{"formula": "beta1-trinickel silicide", "xc": "r2SCAN, from the Fermi surface", "mean plasma frequency [eV]": 1.96}
{"formula": "Ba3SrAg8Si4S16(1 1 0) slab", "sg": "#22", "xc": "r2SCAN+rVV10", "γ_surf [J m-2]": 0.8}
{"formula": "YHfTaO6(2 0 1) slab", "sg": "#19", "case": "against: GaAs", "xc": "band alignment (HSE06, as a correction to r2SCAN)", "remark": "about 0.8 eV more on a face of like energy", "hole barrier height Φh from GaAs (HSE06) [eV]": 2.13}
{"formula": "HfRuTe", "sg": "F-43m", "case": "(110) surface", "xc": "r2SCAN", "r2SCAN energy change on adsorption of CH4 without dissociation [eV]": -0.25}
{"formula": "RbSbO3", "sg": "#201", "case": "spin-paired calculation", "xc": "r2SCAN+rVV10", "calculated density [g cm⁻³]": 5.55, "crystal binding energy relative to isolated atoms [eV per atom]": 4.24}
{"formula": "Hf4Ru3Rh", "sg": "#229", "xc": "r2SCAN", "magnetization M [μB/atom]": 0.0}
{"formula": "Ga4BiAs3", "sg": "#215", "xc": "r2SCAN+rVV10", "bulk modulus B0 [GPa]": 64}
{"formula": "RbBa4O4", "sg": "#129", "xc": "r2SCAN", "ΔEf [eV per atom]": -2.4}
{"formula": "MgZn2O3", "sg": "#36", "xc": "HSE06", "ΔEf [eV per atom]": -1.9}
{"formula": "Pb31TeSe32", "sg": "#8", "xc": "HSEsol", "magnetization M [μB/atom]": 0.0}
{"formula": "Be2In3Al2Si2N9", "sg": "#33", "xc": "HSEsol", "calculated VBM–CBM gap [eV]": 3.9}
{"formula": "ZrTaCo4(3 1 1) slab", "sg": "#216", "xc": "r2SCAN", "γ_surf [J m-2]": 2.5}
{"formula": "Cu4CdFeIn2Te8", "sg": "P-4", "xc": "r2SCAN", "cell volume per atom [Å³/atom]": 29}
{"formula": "BaSc3Ru2Ge", "sg": "#139", "xc": "r2SCAN", "cell volume per atom [Å³/atom]": 23}
{"formula": "Pd16S7", "sg": "#217", "measured": "volume = 15.48 Å³/atom (diffraction)", "xc": "PBEsol", "cell volume per atom [Å³/atom]": 15}
{"formula": "Ni2VPb", "sg": "#129", "xc": "r2SCAN", "ΔEf [eV per atom]": 0.0}
{"formula": "Mg3In28CrN32", "sg": "#1", "xc": "r2SCAN", "magnetization M [μB/atom]": 0.0}
{"formula": "Ti29TaN31", "sg": "#156", "xc": "r2SCAN", "ΔEf [eV per atom]": -1.9}
{"formula": "MgV2O4(OH)4", "sg": "#5", "xc": "HSE06", "calculated VBM–CBM gap [eV]": 4.0}
{"formula": "InVO2F4", "sg": "#11", "xc": "r2SCAN+rVV10", "ΔEf [eV per atom]": -2.7}
{"formula": "V3Mn4Al", "sg": "#47", "xc": "r2SCAN", "calculated density [g cm⁻³]": 6.12, "energy relative to competing phases [meV/atom]": 3, "crystal binding energy relative to isolated atoms [eV per atom]": 4.10, "density of states at the Fermi level [per eV per atom]": 0.35}
{"formula": "Nb2O5 (niobia)", "sg": "#92", "measured": "Nb2O5 (C2/c): volume = 11.91 Å³/atom (diffraction)", "xc": "r2SCAN", "cell volume per atom [Å³/atom]": 14}
{"formula": "Ca3InTe4", "sg": "#221", "xc": "PBEsol", "bulk modulus B0 [GPa]": 42}
{"formula": "Sc6Ni5", "sg": "#71", "xc": "r2SCAN", "ΔEf [eV per atom]": -0.4}